Simulation summary

tetragonal Al1 Be1 Ga1 Se4 in No. 82 by r2SCAN -> lowest optical phonon at the zone centre (negative if imaginary) 97.43 cm⁻¹
rhombohedral Au1 K4 Rb1 Sb2 in No. 166 by MS1 -> volume 38.5 Å³/atom
RuO2 in P42/mnm, -2.25% biaxial strain in the (001) plane by HISS -> density of states within about 0.2 eV of the Fermi level 0.088 states/eV per atom, energy relative to the unstrained cell 17.23 meV/atom, mean in-plane stress, positive in tension -12.49 GPa
orthorhombic Co2 Ni3 Rh1 Zn6 in No. 71 by r2SCAN -> volume 11.8 Å³/atom
rhombohedral Al3 As6 Ga4 N1 in No. 160, cell parameters taken from Ga$_{4}$Al$_{3}$NP$_{6}$ by PBEsol (remark: without LO-TO splitting) -> top optical phonon 621 cm-1
rhombohedral Ba2 La1 Nb1 O6 in No. 148, (0001) biaxial strain, ε = -1.6% by r2SCAN -> lattice constant a 6.060 Å, lattice constant c 15.07 Å, density 6.262 g/cm³, mean distance to the nearest neighbour 2.170 Å, shortest distance from Nb to its first shell of neighbours 1.996 Å, longest distance from Nb to its first shell of neighbours 1.996 Å
monoclinic Pb5 S4 Se1 in No. 12 by PET-OMat-S (machine-learned potential) -> shear modulus (Hill average) 25.49 GPa, Young's modulus (Hill average) 65.20 GPa, Poisson's ratio (Hill average) 0.279, longitudinal speed of sound in a polycrystal 3.336 km/s, transverse speed of sound in a polycrystal 1.848 km/s, elastic Debye temperature 202.7 K
rhombohedral Ce2 H4 Te1 in No. 166 by AM05 -> volume 14.7 Å³/atom
rhombohedral As2 S1 Se2 in No. 166, (0001) biaxial strain, ε = -3% by rVV10 -> lowest optical phonon at the zone centre (negative if imaginary) 56.43 cm⁻¹
rhombohedral Li1 Na1 Nb2 O6 in No. 146 by r2SCAN -> highest zone-centre vibration of the computed cell 797.0 cm⁻¹, energy of mixing from LiNbO3 and NaNbO3 in the R-3 structure 8.407 meV/atom
TiIrCoAl in F-43m by LDA -> net moment 0.21 μB/atom
sphalerite zinc telluride, (111) biaxial strain, ε = +2.25% by PBEsol -> volume 28.8 Å³/atom; vs experiment: unstrained ZnTe (F-43m): volume = 28.08 Å³/atom (diffraction)
cubic Ba2 O6 Sn1 Zr1 in No. 225 by LDA -> energy of formation -3.23 eV/atom
SnPtGe in F-43m by MS0 -> energy of formation -0.46 eV/atom
TaIrGe in F-43m by WC -> hole mass (harmonic mean over directions) 0.661 m_e
tetragonal Cu4 P1 in No. 87, cell parameters taken from Cu$_{4}$As by HSE06 -> density of states within about 0.2 eV of the Fermi level 0.269 states/eV per atom
cubic Ru1 Ti1 V2 in No. 216, at 9 gigapascals by AM05 (remark: without LO-TO splitting) -> top optical phonon 310 cm-1
tetragonal Ge7 Pb1 in No. 115 by MACE-MPA-0 (machine-learned potential) -> bulk modulus 58 GPa
TiPtSi in F-43m, at 4 GPa by DD-r2SCANH -> calculated band gap 1.42 eV
vulcanite copper monotelluride in No. 59, (001) biaxial strain, ε = +4.5% by r2SCAN+rVV10 -> density of states within about 0.2 eV of the Fermi level 0.446 states/eV per atom, mean Fermi velocity 5.922 10⁵ m/s, mean in-plane stress, positive in tension 2.797 GPa
hexagonal manganese diboride in No. 194 by PBEsol -> volume 7.5 Å³/atom; vs experiment: MnB2 (P6/mmm): volume = 7.92 Å³/atom (diffraction)
Hf2PdSb3 in P-4m2 by WC -> density of states within about 0.2 eV of the Fermi level 0.543 states/eV per atom
ScPt2Zn in P4/mmm by PET-OMAD-S (machine-learned potential) -> elastic constant C44 61.52 GPa, Poisson's ratio (Hill average) 0.367
orthorhombic Ga1 N2 Sc1 in No. 59 by r2SCAN -> density 5.692 g/cm³, mean distance to the nearest neighbour 2.131 Å, lattice constant a 3.083 Å, lattice constant b 4.452 Å, lattice constant c 6.067 Å, mean distance from the Ga site to its 6 nearest neighbours 2.156 Å
tetragonal Mg4 Pb1 Rh4 Si3 in No. 107 by PBEsol -> energy of formation -0.53 eV/atom
cubic N1 Zn1 in No. 216 by MS2 -> density of states within about 0.4 eV of the Fermi level 0.706 states/eV per atom
orthorhombic Ca2 Hg1 S1 Se2 in No. 36 by PBEsol -> mean electron mass 0.36 m_e
rhombohedral Al1 Co1 Ir1 Ta1 in No. 160 by PBEsol -> largest spin moment on one atom 1.287 μB
Cs2BaCd2Se4 in C2/m, +3.6% uniaxial strain along [100] by PBEsol -> energy relative to the unstrained cell 5.239 meV/atom, uniaxial stress, positive in tension 1.320 GPa
rhombohedral Bi2 Ir1 Li1 O6 in No. 146, (11$\bar{2}$0) biaxial strain, ε = -2.4% by r2SCAN -> density of states within about 0.2 eV of the Fermi level 0.435 states/eV per atom, energy relative to the unstrained cell 5.978 meV/atom, mean in-plane stress, positive in tension -3.195 GPa
orthorhombic Hf1 Se4 Sr2 in No. 55 by PBEsol -> transverse speed of sound in a polycrystal 2.099 km/s, elastic Debye temperature 231.1 K
orthorhombic Cl3 Li1 Zn1 in No. 36 by LDA (remark: doubtful: it includes the strain energy of another functional's geometry) -> energy of formation -1.57 eV/atom